Simulation summary

Calculations on neutral V_Ag in AgCu4Sn (space group #216) (24-atom cell, μi = μi(pure element)) with LAK (remark: doubtful: it includes the strain energy of another functional's geometry) yield a formation energy of 0.4 eV.
With SevenNet-l3i5 (machine-learned potential), we obtain for TlSbTe2 (space group C2/m) a volume of 35 Å³ per atom. When TlSbTe2 (R-3m) is measured, the volume is 32.93 Å³/atom (diffraction).
Calculations on neutral Se_i in MgSc5Se6 (space group #12) (36-atom cell, μi = μi(pure element)) with r2SCAN yield a formation energy of 2.1 eV.
With HSE06, we obtain for GdTlTe2 (space group #166) a calculated band gap of 0.5 eV.
Calculations on Fr2NaAsBr6 (space group #225) with PET-MAD-S 1.6+D3(BJ) (machine-learned potential) yield a longitudinal speed of sound in a polycrystal of 2.842 km/s, a transverse speed of sound in a polycrystal of 1.587 km/s and an elastic Debye temperature of 163.6 K.
Calculations on Zr2Ni2In(110) (space group #65) (t_film = 3.8 Å) with HSE06 yield a work function of 3.5 eV.
Calculations on BaPt3(10-10) (space group #166) (t_film = 7.9 Å) with HSE06 (remark: doubtful) yield a density of states within about 0.2 eV of the Fermi level of 0.455 states/eV per atom.
With PBEsol, we obtain for BaPdO3(11-20) (space group #186) (t_film = 5.7 Å) an ionization potential of 4.6 eV.
With PBEsol, we obtain for a (001)-oriented slab of Ti2Co (thickness ≈ 10 Å, indexed as {100} in the underlying cubic cell, Nb substituted for the outermost Ti) (remark: doubtful) a net magnetic moment of 0.4 μB per atom.
With HSE06, we obtain for Hg substituting for In in Ni3AuInBi (space group P3m1) (1 in 6) a density of states within about 0.4 eV of the Fermi level of 0.365 states/eV per atom.
With r2SCAN, we obtain for Pt9Ge5As (space group #6) (dopants close together) (remark: doubtful) an interaction energy of the pair (negative for attraction) of 0.055 eV.
With HSE06, we obtain for the (010) surface of Pt3Ni2Al (space group Cmmm) (11.6 Å film) (remark: doubtful: it includes the strain energy of another functional's geometry) a surface energy of 1.8 J/m².
With LDA, we obtain for BaCuSi (space group P-6m2) a density of states within about 0.4 eV of the Fermi level of 0.743 states/eV per atom.
Calculations on RbCrSe2(11-20) (space group #164) (t_film = 5.7 Å) with PBEsol yield a largest spin moment on one atom of 2.829 μB.
With HSE06, we obtain for Au_Zr in zircon (ZrSiO4) (1 out of 6) (remark: doubtful: the run may have ended in a false, metastable or unconverged electronic or spin state) a calculated gap between filled and empty levels of 0.000 eV, a net spin moment of the cell of 0.500 μB and a largest spin moment on one atom of 0.268 μB.
With HSE06, we obtain for ZrRhAs(010) (space group #62) (t_film = 5.9 Å) a calculated band gap of 0.0 eV.